Simulation summary

* 14H-silicon carbide, under an applied pressure of 5 GPa: CHGNet 0.3.0 (machine-learned potential) volume 10.2 Å³ per atom [experiment: SiC (P3m1) at ambient pressure: volume 10.35 Å³/atom (diffraction)]
* orthorhombic GeHf2SiTe8 [Pmmm]: PET-OMAD-S (machine-learned potential) volume 30.2 Å³ per atom
* rhombohedral CdS4Sn3 [R-3m], -3% [0001] uniaxial strain: PET-MAD-S 1.6 (machine-learned potential) volume 23.3 Å³ per atom
* trigonal C3GeSn4 [P3m1]: PET-MAD-S 1.6 (machine-learned potential) volume 18.6 Å³ per atom